When lanthanum nitride (P63mc, no. 186) (in the unit cell of AcN) is calculated with MACE-MPA-0 (machine-learned potential), the Hill shear modulus is 19.44 GPa, the Hill-averaged Young's modulus is 52.24 GPa, the C11 is 77.37 GPa, the C12 is 47.34 GPa, the C13 is 44.64 GPa and the C33 is 73.83 GPa.

In the lab, unstrained MnO2 (P42/mnm) shows an ordered moment of 2.34 μB (for Mn). We ran PBEsol on beta-manganese dioxide (P42/mnm, no. 136) (biaxially strained by -1% in the (001) plane) and found that its DOS within ~0.2 eV of E_F is 0.243 states/eV per atom, its maximum local spin moment is 2.418 Bohr magnetons, its strain-induced change in total energy is 2.741 meV atom⁻¹ and its average of the two in-plane principal stresses (tension taken as positive) is -4.559 GPa.

We ran PBEsol on In2AlGaO6 (Cm) (+1.5% biaxial strain in the (001) plane, other dimensions held) and found that its ⟨d_NN⟩ is 1.885 Å, its minimum distance from O to its nearest neighbors is 1.774 Å and its d_max from O to its first coordination shell is 1.884 Å.

When ZrNb3Al2C2 (P3m1, no. 156) is calculated with MACE-MPA-0 (machine-learned potential), the mean atomic volume is 15.4 A^3/atom.

As measured, unstrained Sc2O3 (cubic, Ia-3) has a band gap of 6.0 eV. When scandium oxide (R-3c, no. 167) (in the unit cell of In2O3) is calculated with PBE, the calculated bandgap energy is 3.88 eV.

In the lab, CaS (Fm-3m) shows a smallest direct gap of 5.34 eV (NaCl type, single crystal, 2 K, direct gap at X point). When rock-salt CaS (Fm-3m) is calculated with GW (G0W0@PBE), the calculated minimum direct energy gap is 5.075 eV.

In the lab, unstrained LaAlO3 (Pm-3m) shows a volume of 11.08 Å³/atom (diffraction). We ran SCAN on cubic perovskite lanthanum aluminate (biaxially strained by -3% in the (110) plane) and found that its mean atomic volume is 10.3 A^3/atom.

When matlockite-type lanthanum oxyiodide is calculated with PBEsol+SOC (remark: doubtful: it relaxed to a cell whose proportions differ from the given one's by over 8%), the K_0 is 23 GPa.

We ran PBE+D3(BJ) on InB3N4 (Pmm2, no. 25) and found that its mean atomic volume is 11.4 A^3/atom.

When YLuSe2F2 (R-3m, no. 166) (biaxially strained by -0.8% in the (0001) plane) is calculated with PBE, the total (electronic + ionic) dielectric constant is 16.2.

We ran PET-OMat-S+D3(BJ) (machine-learned potential) on SrH4O3 (Pmc21, no. 26) and found that its mean atomic volume is 9.4 A^3/atom.

We ran PBEsol on ordered Ta0.25Nb0.75N (R-3m, no. 166) and found that its DOS within ~0.2 eV of E_F is 0.442 states/eV per atom.